tetragonal CuZr2H2 [I4/mmm, no. 139]; DFT (PBEsol); volume 12.2 Å³/atom
orthorhombic ZnCuHf [Immm, no. 71]; PET-OMAD-S (machine-learned potential); volume 15.2 Å³/atom
orthorhombic BiLi4Cs2Sb [Pmm2, no. 25]; r2SCAN+D4; volume 32.5 Å³/atom
orthorhombic PdTe2 [Pnnm, no. 58]; HSE06 hybrid DFT (remark: doubtful: it relaxed to a cell whose proportions differ from the given one's by over 8%); volume 25.8 Å³/atom; vs measured: PdTe2 (P-3m1): volume = 23.90 Å³/atom (113 K, diffraction)
RbBi2 [Fd-3m]; DFT (PBEsol); volume 36.1 Å³/atom
CsRbI2 [P4/mmm]; SCAN+rVV10; volume 44.5 Å³/atom
hexagonal Al3Mo4 [P6/mmm, no. 191]; DFT (PBEsol); volume 14.7 Å³/atom
tetragonal Al2Pt2LaB [P4/mmm, no. 123]; DFT (PBEsol); volume 17.3 Å³/atom
ScInAl2N4 [R-3m]; DFT (PBEsol); volume 10.1 Å³/atom
orthorhombic AlAg3 [Pmm2, no. 25]; optB88-vdW; volume 17.1 Å³/atom
monoclinic Ti3ZrSi4 [Cm, no. 8], -1% strain applied along the [100] axis; HSE06 hybrid DFT; volume 15.3 Å³/atom
tetragonal Pt2TiMgSr [I-4m2, no. 119]; HSE06 hybrid DFT; volume 21.1 Å³/atom
tetragonal Zn2MnBa2As2O2 [I4/mmm, no. 139], -0.5% isotropic strain within the (001) plane; HSE06 hybrid DFT; volume 19.5 Å³/atom
CsYTeSe [R3m]; DFT (PBEsol); volume 34.4 Å³/atom
rhombohedral MgCaAsCl [R-3m, no. 166]; r2SCAN+D3(BJ); volume 24.2 Å³/atom
hexagonal ZrS2 [P6_3mc, no. 186]; r2SCAN+D3(BJ); volume 23.0 Å³/atom
orthorhombic Co2C [Pnnm, no. 58], -0.75% isotropic strain within the (001) plane; PET-OMat-S (machine-learned potential); volume 9.1 Å³/atom; vs measured: unstrained Co2C (Pnnm): volume = 9.38 Å³/atom (diffraction)
N2O [Pnma], at 2 GPa; rVV10; volume 12.9 Å³/atom
orthorhombic Ir2MoTi3 [Cmmm, no. 65], -1% isotropic strain within the (001) plane; OFR2; volume 14.7 Å³/atom
rhombohedral Pb3Sn2S3Se2 [R-3m, no. 166]; r2SCAN meta-GGA; volume 26.9 Å³/atom
trigonal Pt3SeS3Te2 [P3m1, no. 156], +2.4% isotropic strain within the (0001) plane; rVV10; volume 21.9 Å³/atom
rhombohedral AlInZn3Se6 [R3, no. 146]; PET-OMat-S (machine-learned potential); volume 25.6 Å³/atom
rhombohedral ZnK2GeCl6 [R3, no. 146]; r2SCAN meta-GGA (remark: doubtful: two programs disagree under PBEsol); volume 31.8 Å³/atom
rhombohedral Ga4Ba3O9 [R-3m, no. 166]; MACE-MPA-0 (machine-learned potential); volume 13.3 Å³/atom